At the hybrid DFT (HSE06) level, an As1 In3 P1 Sb1(1 0 0) slab (No. 44) (6.5 Å thin film) shows an ionization energy of 5.05 eV.
At the DFT (r2SCAN) level, a 2D form of Mg1 O4 Sn3 (No. 107) (N = 2 layers) (remark: doubtful) shows an ionization energy of 4.33 eV.
At the DFT-PBE level, a 2D form of As1 Sb2 Sc3 Se3 Te6 (remark: doubtful) shows an ionization energy of 5.81 eV.
According to DFT-PBEsol, the (110) surface of zinc-blende GaP (F-43m) (3.8 Å film) has an ionization energy of 5.59 eV. Measurements on it find an ionisation energy of 6.01 eV ((110) face).
According to hybrid DFT (HSE06), a (110)-oriented film of Al1 N1 (thickness ≈ 11 Å, Sc substituted for the outermost Al) has an ionization energy of 4.06 eV.
According to DFT-PBE, a 2D form of Bi2 Se4 Zn1 has an ionization energy of 5.53 eV.
At the hybrid DFT (HSE06) level, a 2D form of Bi1 Sb1 Se1 Te2 (No. 10) (N = 2 layers) shows an ionization energy of 5.05 eV.
According to HSE03, an ordered In₀.₆Al₀.₄As(112̄0) slab (No. 160) (8.4 Å thin film) has an ionization energy of 5.40 eV.